| Compound | Symmetry | Case | Theory | Remark | Result | measured |
|---|---|---|---|---|---|---|
| Cu$_{2}$HgSiTeS$_{3}$ | Cm | - | r²SCAN | - | electronic permittivity by r2SCAN 9.19 | - |
| Zr$_{3}$Ru$_{4}$Ga | P4/mmm | single gold impurity atom | r²SCAN | - | heat of solution of Au 0.37 eV; heat of solution of Au at saturation 0.71 eV; change of volume by one atom of Au 5.2 Å³ | - |
| SrO$_{2}$ | I4/mmm | - | a learned potential, on slabs that it relaxed and DFT didn't | - | mean surface energy of the equilibrium shape, from slabs that a learned potential relaxed and DFT didn't 0.53 J/m²; share of the equilibrium shape on its main form of face, from slabs that a learned potential relaxed and DFT didn't 51 %; flatness of the equilibrium shape, from slabs that a learned potential relaxed and DFT didn't 1.921; elongation of the equilibrium shape, from slabs that a learned potential relaxed and DFT didn't 1; sphericity of the equilibrium shape, from slabs that a learned potential relaxed and DFT didn't 0.77 | - |
| IrGa$_{3}$ | P4$_{2}$/mnm | - | HSE06 | without spin-orbit coupling | calculated band gap 0.2 eV | - |
| SrCu2GeS4 | P3121 | - | HSE06 | - | net moment 0.0 μB per atom | - |
| FeAlSn | I4mm | - | r²SCAN | - | volume 16 Å³ per atom | - |
| CuS2 | Pnnm | - | r²SCAN | - | volume 16 Å³ per atom | CuS2 (P21): volume = 15.50 Å³/atom (293 K, diffraction) |
| Cu$_{2}$ZnSiTe$_{2}$S$_{2}$ | C2 | - | r²SCAN | - | energy of formation -0.4 eV per atom | - |
| BiCd$_{24}$Be$_{7}$Se$_{32}$ | P$\bar{4}$3m | - | r2SCAN+rVV10 | - | energy of formation -0.7 eV per atom | - |
| Ba$_{6}$IrPd$_{2}$ | Pnnm | - | r²SCAN | the magnetic order is undecided | net moment 0.1 μB per atom | - |
| ZrZn2Sn | P4/mmm | - | r²SCAN | - | bulk modulus 103 GPa | - |
| normal spinel MgGa$_{2}$O$_{4}$ | - | - | HSE06 | - | calculated least direct gap 5.15 eV; calculated band gap with spin-orbit coupling 5.14 eV; density 5.22 g/cm³; energy above competing phases 17 meV/atom | density = 5.298 g/cm³ (spinel, X-ray density) |
| NaZn$_{4}$As$_{3}$ | R$\bar{3}$m | (10$\bar{1}$4) surface plane | r²SCAN | - | surface energy 0.4 J/m² | - |
| Ti$_{2}$CrRh | P4/mmm | (201) surface plane | r²SCAN | - | work function 3.7 eV | - |
| TiTa$_{2}$C$_{2}$ | C2/c | interstitial N atom | r²SCAN | - | binding energy of one added N atom 3.14 eV; volume that one added N atom takes up 0.2 Å³; change of the cell's net moment with one N atom added 0.00 μB | - |
| Zr$_{5}$Ge$_{3}$ | P6$_{3}$/mcm | - | r²SCAN | - | elongation of the equilibrium shape 1; flatness of the equilibrium shape 1.106; share of the equilibrium shape on its main form of face 38 %; mean surface energy of the equilibrium shape 1.84 J/m²; formation energy of a 5 nm particle -0.588 eV per atom; sphericity of the equilibrium shape 0.96 | - |
| Zn$_{8}$ZrSn$_{15}$O$_{40}$ | Cm | - | r2SCANh | - | energy of formation -1.8 eV per atom | - |
| Hf$_{3}$N | R$\bar{3}$c | interstitial H atom | r²SCAN | - | binding energy of one added H atom 0.58 eV; volume that one added H atom takes up 0.7 Å³; change of the cell's net moment with one H atom added 0.00 μB | - |
| RbGd$_{2}$CuSe$_{4}$ | Cmcm | - | r2SCAN+rVV10 | - | density 6.11 g/cm³; energy above competing phases -26 meV/atom; cohesive energy 4.78 eV/atom | - |
| NaCaBi$_{2}$ | P4/mmm | - | r²SCAN | - | net moment 0.0 μB per atom | - |
| La$_{7}$Ga$_{16}$TaO$_{36}$ | P1 | - | HSE06 | - | calculated least direct gap 2.40 eV | - |
| ZnBeSi$_{2}$N$_{4}$ | I$\bar{4}$ | interstitial Ag atom | r2SCAN, against HSE06's band edges | - | defect's deepest level, from the nearer band edge 1.79 eV | - |
| La$_{4}$Zn$_{2}$O | I4/mmm | - | r2SCAN+rVV10 | - | volume 27 Å³ per atom | - |
| Sr$_{6}$ZrO$_{8}$ | Fm$\bar{3}$m | - | r2SCAN0 | - | calculated least direct gap 6.35 eV; density 4.80 g/cm³; energy above competing phases 19 meV/atom | - |